According to LDA, Te2Se (P63mc) has a volume of 28.1 Å³ per atom.
According to r2SCAN+D3(BJ), monoclinic Cs2NaRhI4Br2 (C2/m) has a volume of 37.8 Å³ per atom.
At the SCAN+rVV10 level, tetragonal Sc2ZrGaN (P4/mmm) shows a volume of 16.8 Å³ per atom.
At the PET-MAD-S 1.6 (machine-learned potential) level, tetragonal lead(IV) sulfide (I4/mcm) shows a volume of 24.0 Å³ per atom.
At the HISS level, tetragonal TaNiTi2 (P4/mmm) shows a volume of 15.4 Å³ per atom.
According to optB86b-vdW, tetragonal Ti2TaNbGe2 (P-4m2) has a volume of 17.1 Å³ per atom.
According to vdW-DF2, hexagonal NiMoP2 (P63/mmc) has a volume of 14.8 Å³ per atom.
In experiments on NaO3 (Imm2), the volume is 13.33 Å³/atom (diffraction). According to HSE06, orthorhombic sodium ozonide (Imm2) has a volume of 12.8 Å³ per atom.
According to PET-OMAD-S (machine-learned potential), rhombohedral InGaAl2N4 (R-3m) (at 10 GPa) has a volume of 9.3 Å³ per atom.
According to HSE06, hexagonal CuTiSn (P63mc) has a volume of 16.7 Å³ per atom.
According to HSE06, CoInSi (P21/m) (+1% biaxial strain in the (010) plane) has a volume of 15.4 Å³ per atom.
At the PET-MAD-S 1.6 (machine-learned potential) level, orthorhombic RhPt3 (Pmmm) shows a volume of 15.0 Å³ per atom.
According to HSE06+D3(BJ), NbS2 (R-3m) (at 1.5 GPa) has a volume of 17.9 Å³ per atom.
According to PBEsol, ZnSnO3 (Amm2) has a volume of 16.6 Å³ per atom.
According to revTPSS, Rh2Cu3Al3 (P-62m) has a volume of 13.5 Å³ per atom.
In the lab, CuO (C2/c) shows a volume of 10.11 Å³/atom (diffraction). According to LDA, tetragonal copper(II) oxide (P42/mmc) has a volume of 10.3 Å³ per atom.
At the r2SCAN level, orthorhombic ordered WSi0.75Ge1.25 (Imm2) (at 5 GPa) shows a volume of 14.1 Å³ per atom.
According to r2SCAN, Ti2W2C3 (I4/mmm) has a volume of 11.5 Å³ per atom.
According to PBEsol, monoclinic ordered Ge2.5Si1.5C3 (Cm) has a volume of 12.7 Å³ per atom.
According to r2SCAN, tetragonal B2NP (P-4m2) has a volume of 8.6 Å³ per atom.
According to r2SCAN, Mg3Ca (P63/mmc) has a volume of 26.9 Å³ per atom.
Experiment gives Cu2Se (F-43m) a volume of 16.60 Å³/atom (diffraction). At the r2SCAN+D3(BJ) level, monoclinic cuprous selenide (C2/m) shows a volume of 15.9 Å³ per atom.
According to HSE06, cubic SrLaCuGa (F-43m) has a volume of 27.1 Å³ per atom.
At the WC level, tetragonal AgGaI4 (I-4) (at 3 GPa) shows a volume of 32.3 Å³ per atom.